First-principles data

crystal; symmetry; system; method; remark; result; experimental value
cesium gold cadmium iodide Cs2AuCdI; #129; P = 4 GPa; rMS-RPBEl; doubtful; DOS near EF (about ±0.2 eV) 0.263 states/eV per atom; -
calcium tin oxide CaSn3O4; #190; -; MACE-MPA-0 (machine-learned potential); -; wavenumber of the lowest-lying optical phonon at the Brillouin zone centre (negative if imaginary) -200.2 cm-1; -
titanium gallium silicide TiGaSi; #63; under biaxial strain of +2.4% in the (001) plane; SevenNet-0 (machine-learned potential); -; "strain energy per atom 6.074 meV per atom; ⟨σ∥⟩ (tension positive) 2.633 GPa"; -
NbPdGa; Fmm2; -; HISS; -; DOS near EF (about ±0.4 eV) 0.304 states/eV per atom; -
SnSiS2Te2; P21; -; BEEF-vdW; -; E_f -0.3 eV atom⁻¹; -
Nb-Au compound Nb3Au2; #139; under biaxial strain of +1.2% in the (001) plane; LDA; -; average volume per atom 17 A^3/atom; unstrained Nb3Au2 (I4/mmm): volume 17.34 Å³/atom (diffraction)
wurtzite BP; -; -; PET-OMat-S (machine-learned potential); without LO-TO splitting; highest Γ-point phonon frequency 798 cm-1; BP (zinc blende, F-43m): highest zone-centre phonon 794 cm⁻¹ (300 K, Raman scattering)
Mo4B2SnGe; P-6m2; -; r2SCAN; -; "phonon-limited basal-plane resistivity at 300 K 24.11 μΩ-cm; phonon-induced electrical resistivity in the c direction at 300 K 57.66 μΩ-cm; electron-phonon mass enhancement parameter λ 0.479; mean free path le of conduction electrons at 300 K 5.085 nm"; -